Calculated properties

PBEsol gives alpha-tantalum (at a pressure of 1.5 GPa) a V/N of 17.5 A^3/atom. When Ta (Im-3m) at ambient pressure is measured, the volume is 18.06 Å³/atom (diffraction). PBEsol predicts that cubic BaF2 (Fm-3m) (-2% biaxial strain in the (111) plane) has a lattice parameter a of 6.122 Å, a crystal density of 5.081 g cm⁻³, a mean NN distance of 2.638 Å, a smallest first-neighbour distance of fluorine of 2.638 Å, a distance from fluorine to the furthest atom in its first coordination sphere of 2.689 Å and a lattice strain perpendicular to the (111) planes of 1.925 %. Experimentally, unstrained BaF2 (Fm-3m) has a = 6.19 Å and a density of 4.828 g/cm³. SevenNet-0 (machine-learned potential) predicts that tetragonal PbTiO3 (P4mm) (+2.4% biaxial strain in the (001) plane) (remark: doubtful: it relaxed to a cell whose proportions differ from the given one's by over 8%) has a V/N of 13.9 A^3/atom. Experiment gives unstrained PbTiO3 (P4mm) a volume of 12.67 Å³/atom (158 K, diffraction). rev-vdW-DF2 predicts that the hafnium titanium carbide HfTiC (R3m) has a V/N of 14.5 A^3/atom. WC predicts that half-Heusler titanium nickel tin (at a pressure of 5 GPa) has a hole effective mass (harmonic mean over directions) of 0.964 m₀. vdW-DF-cx predicts that BrKO₃ (R3m) ((0001) plane strained biaxially by +3.6%) has a V/N of 17.1 A^3/atom. Experimentally, unstrained BrKO3 (R3m) has a volume of 16.95 Å³/atom (diffraction). PBEsol predicts that TiWN (P3m1) has a B_0 of 273 GPa. PBEsol gives the rubidium sodium indium fluoride Rb₂NaInF₆ (Fm3̄m) a polycrystalline Poisson's ratio ν (Hill average) of 0.269, a polycrystalline longitudinal elastic wave velocity v_l of 4.107 km s⁻¹, a v_t (polycrystal) of 2.308 km s⁻¹ and a Debye temperature from elastic constants of 301.4 K. PBEsol gives fluorite-type barium chloride a hole effective mass (harmonic mean over directions) of 1.145 m₀, a Hill shear modulus of 12.94 GPa, a Young's modulus E in the Hill approximation of 34.41 GPa, an elastic tensor component C11 of 56.18 GPa and an elastic tensor component C12 of 22.41 GPa. PBE gives rock-salt ZrC (Fm-3m) (+1.5% uniaxial strain along [110]) a N(E) within ~0.2 eV of E_F of 0.152 states/eV per atom, an average v_F of 5.436 10⁵ m/s, an intraband plasma frequency ω_p (isotropic average) of 3.154 eV, a (ρλ)_avg over directions of 32.01 10⁻¹⁶ Ω m², an energy difference ΔE with respect to the unstrained lattice of 3.468 meV per atom and a uniaxial stress σ (positive in tension) of 5.570 GPa. PBEsol predicts that the nickel titanium sulfide Ni₃Ti₂S₂ (R3̄m) (keeping the Ni₃Sn₂S₂ lattice) has a N(E) within ~0.2 eV of E_F of 1.207 states/eV per atom, a DOS spin polarization near E_F of 15.13 % and a largest local spin magnetic moment μ_spin of 0.309 μB. revPBE predicts that C₂HfSi (P3m1) ((0001) plane strained biaxially by -1.6%) has an effective mass of electrons of 0.41 m₀. r2SCAN predicts that B2 RuSc has a N(E) within ~0.2 eV of E_F of 0.793 states/eV per atom, an average v_F of 5.914 10⁵ m/s, an intraband plasma frequency ω_p (isotropic average) of 7.603 eV and a (ρλ)_avg over directions of 6.505 10⁻¹⁶ Ω m². GW (G0W0@PBE) gives half-Heusler GePdTi (at a pressure of 20 GPa) a theoretical minimum vertical band gap of 2.165 eV. PET-OMAD-S (machine-learned potential) gives ordered In₀.₇₅Al₀.₂₅Sb (P4̄3m) a B_0 of 42 GPa. EAM (force field) gives D022 tantalum trialuminide ((110) plane strained biaxially by -1.2%) a V/N of 16.6 A^3/atom. As measured, unstrained TaAl3 (I4/mmm) has a volume of 15.75 Å³/atom (293 K, diffraction). PET-OMAD-S (machine-learned potential) predicts that As₂HgO₆ (P3̄1m) has a B_0 of 132 GPa. r2SCAN gives NiRu intermetallic (P4/mmm) a lowest zone-center optical phonon frequency (negative if imaginary) of 184.3 cm^-1, a phonon-limited in-plane resistivity ρ_ab at room temperature of 10.14 μΩ cm, a c-axis ρ_e-ph at room temperature of 11.19 μΩ cm, a λ of 0.526 and an average distance an electron travels between collisions at room temperature of 4.678 nm. r2SCAN predicts that CrB-type niobium monoboride (Cmcm) has an electron-phonon resistivity at 300 K of 9.7 μΩ cm. When NbB (Cmcm) is measured, the resistivity is 64.5 μΩ cm (CrB type, ceramic, hot-pressed). PBEsol predicts that rock-salt scandium antimonide has a crystal density of 5.663 g cm⁻³, a mean NN distance of 2.902 Å, a lattice parameter a of 5.804 Å and an avg. NN distance at the Sb site (6 neighbors) of 2.902 Å. In experiments on it, a = 5.86 Å (rock-salt). r2SCAN predicts that elpasolite cesium sodium yttrium fluoride (Fm3̄m) has a crystal density of 4.460 g cm⁻³, a mean NN distance of 2.395 Å, a lattice parameter a of 9.013 Å and an avg. NN distance at the F site (2 neighbors) of 2.253 Å. In the lab, Cs2NaYF6 (Fm-3m) shows a = 9.056 Å (cubic elpasolite). PBEsol+D3(BJ) predicts that ordered AlP₀.₅Sb₀.₅ (P4̄m2) (uniaxial [110] strain of +2.4%) has an energy difference ΔE with respect to the unstrained lattice of 2.853 meV per atom and a uniaxial stress σ (positive in tension) of 1.685 GPa. PBEsol gives the strontium lead oxide Sr₂PbO₃ (Immm) a Debye temperature from elastic constants of 316.3 K. RPBE predicts that α-tantalum hemicarbide ((0001) plane strained biaxially by -1.2%) has a V/N of 13.9 A^3/atom. As measured, unstrained Ta2C (P-3m1) has a volume of 13.77 Å³/atom (293 K, diffraction).